intermetallic CaZn3Al4 [P4/mmm, no. 123] by PET-MAD-S 1.6 (machine-learned potential) (remark: without LO-TO splitting) => highest zone-center phonon 291 cm⁻¹
BaEu4La [P4/mmm] by HSEsol (remark: without LO-TO splitting) => highest zone-center phonon 77 cm⁻¹
tin copper germanide (SnCuGe) [F-43m, no. 216] by r2SCAN (remark: without LO-TO splitting) => highest zone-center phonon 151 cm⁻¹
CS2 [R-3c], at 2 GPa by rVV10 (remark: without LO-TO splitting) => highest zone-center phonon 1528 cm⁻¹; vs measured: CS2 (Cmce) at ambient pressure: highest zone-centre phonon 1530 cm⁻¹ (ATR infrared)
rubidium lithium magnesium selenide (RbLiMgSe2) [I-4m2, no. 119] by PBEsol (remark: without LO-TO splitting) => highest zone-center phonon 370 cm⁻¹
Na2YCuI5Br [P1] by r2SCAN (remark: without LO-TO splitting) => highest zone-center phonon 192 cm⁻¹
titanium sulfide (Ti3S) [R-3c, no. 167] by HSE06 (remark: without LO-TO splitting) => highest zone-center phonon 509 cm⁻¹
Ga2In2PSb3 [P3m1, no. 156], +1.6% uniaxial strain along [0001] by r2SCAN (remark: without LO-TO splitting) => highest zone-center phonon 306 cm⁻¹
ordered AlP0.25As0.75 [Pmm2, no. 25] by PET-MAD-S 1.6 (machine-learned potential) (remark: without LO-TO splitting) => highest zone-center phonon 412 cm⁻¹
TlK2AsCl6 [R3, no. 146], -0.8% biaxial strain in the (11-20) plane by PBEsol (remark: without LO-TO splitting) => highest zone-center phonon 256 cm⁻¹
AgSb2Sn [P4mm, no. 99] by HSE06 (remark: without LO-TO splitting) => highest zone-center phonon 99 cm⁻¹
ordered MgSe0.5Te0.5 [R3m, no. 160], -1.2% biaxial strain in the (0001) plane by PBEsol (remark: without LO-TO splitting) => highest zone-center phonon 302 cm⁻¹
sodium vanadium chloride (NaVCl3) [P63/mmc, no. 194] by PBEsol (remark: not the ground state; doubtful: it relaxed to a cell whose proportions differ from the given one's by over 8%; without LO-TO splitting) => highest zone-center phonon 350 cm⁻¹
potassium titanium ruthenium oxide (K2TiRuO6) [Amm2, no. 38] by PBEsol (remark: without LO-TO splitting) => highest zone-center phonon 862 cm⁻¹
Al4AsS3 [I4/mmm, no. 139], +1.2% uniaxial strain along [001] by HSEsol (remark: without LO-TO splitting) => highest zone-center phonon 302 cm⁻¹
Ga6P2As3Sb [P-4m2, no. 115], +3% biaxial strain in the (001) plane by PBEsol (remark: without LO-TO splitting) => highest zone-center phonon 333 cm⁻¹
SiH3I [Pmn21] by CHGNet 0.3.0+D3(BJ) (machine-learned potential) (remark: without LO-TO splitting) => highest zone-center phonon 2404 cm⁻¹
intermetallic CoNi2Ga [P4/mmm, no. 123], on the lattice of PtNi2Ga by MACE-MPA-0 (machine-learned potential) (remark: without LO-TO splitting) => highest zone-center phonon 192 cm⁻¹
ordered Si0.5Sn0.25Ge0.25 [Cc, no. 9], -1% uniaxial strain along [001] by SevenNet-0 (machine-learned potential) (remark: without LO-TO splitting) => highest zone-center phonon 435 cm⁻¹
Fr2AsOCl4F [I4mm, no. 107] by HSE06 (remark: without LO-TO splitting) => highest zone-center phonon 867 cm⁻¹
MgGeO3 ilmenite by r2SCAN+D3(BJ) (remark: without LO-TO splitting) => highest zone-center phonon 722 cm⁻¹; vs measured: highest zone-centre phonon 719 cm⁻¹ (powder, 293 K, Raman spectroscopy)
barium lanthanum tantalum oxide (Ba2LaTaO6) [Fm-3m, no. 225] by PET-OMat-S (machine-learned potential) (remark: without LO-TO splitting) => highest zone-center phonon 789 cm⁻¹
MnCoNiSn [F-43m], on the lattice of MnCoNiAl by PET-OMat-S (machine-learned potential) (remark: without LO-TO splitting) => highest zone-center phonon 291 cm⁻¹
Cd2OS [P3m1], at 1.5 GPa by optPBE-vdW (remark: without LO-TO splitting) => highest zone-center phonon 403 cm⁻¹
AuSn2 [R-3m], +1.5% shear strain between [11-20] and [0001] by HSE06 (remark: without LO-TO splitting) => highest zone-center phonon 105 cm⁻¹
As4S5 [P21/m, no. 11], at 4 GPa by r2SCAN+D3(BJ) (remark: without LO-TO splitting) => highest zone-center phonon 395 cm⁻¹
strontium manganese phosphide (SrMn2P2) [P-3m1, no. 164] by PET-OMat-S (machine-learned potential) (remark: without LO-TO splitting) => highest zone-center phonon 379 cm⁻¹
gadolinium iron silicide (GdFe2Si2) [I4/mmm, no. 139] by PBEsol (remark: without LO-TO splitting) => highest zone-center phonon 431 cm⁻¹
SnMg2SiN4 [I-42m, no. 121], at 20 GPa by r2SCAN (remark: without LO-TO splitting) => highest zone-center phonon 894 cm⁻¹
intermetallic TiAg [Pmma, no. 51], +2.4% biaxial strain in the (010) plane, other dimensions held by EAM (force field) (remark: without LO-TO splitting) => highest zone-center phonon 211 cm⁻¹
W3Ge4Si2 [C222, no. 21] by PBEsol (remark: without LO-TO splitting) => highest zone-center phonon 377 cm⁻¹
B1 CdSe by PET-OMat-S (machine-learned potential) (remark: without LO-TO splitting) => highest zone-center phonon 79 cm⁻¹; vs measured: CdSe (wurtzite, P63mc): zone-centre TO phonon 166 cm⁻¹ (single crystal, A1)